Simulation summary

Within r2SCAN, orthorhombic ZrFeSn2 intermetallic [Cmcm] is found to have a heat of formation of -0.10 eV per atom.
monoclinic NiH6C4O6 [P21/c] was studied in r2SCAN+U+rVV10, where its heat of formation equals -0.87 eV per atom.
monoclinic LaGeP2 [P21/m] was studied in r2SCAN+rVV10, where its heat of formation equals -0.82 eV per atom.
monoclinic PmP2O6Br [P21] was studied in r2SCAN+rVV10, where its heat of formation equals -2.64 eV per atom.
monoclinic ordered In0.5Ga0.5O [P21/m] was studied in r2SCAN, where its heat of formation equals -1.65 eV per atom.
orthorhombic FeWBr3Cl3 [Pmma] was studied in r2SCAN+U+rVV10, where its heat of formation equals -0.81 eV per atom.
Within HSE06, cubic BaLaGaReO6 [P-43m] is found to have a heat of formation of -2.39 eV per atom.
monoclinic yttrium aluminum garnet [Pm] was studied in r2SCAN, where its heat of formation equals -3.47 eV per atom. When Y3Al5O12 (Ia-3d) is measured, the formation enthalpy is -3.719 eV/atom (298 K, calorimetry).
Within r2SCAN, monoclinic Ag2Zn2SiO5 [P21] is found to have a heat of formation of -1.58 eV per atom.
Within r2SCAN, YTi4N6 [Cmcm] is found to have a heat of formation of -1.83 eV per atom.
Within r2SCAN, triclinic MgVCrCuZnSn [P1] is found to have a heat of formation of 0.04 eV per atom.
Within r2SCAN+rVV10, PtSiS3 [Pmma] is found to have a heat of formation of -0.62 eV per atom.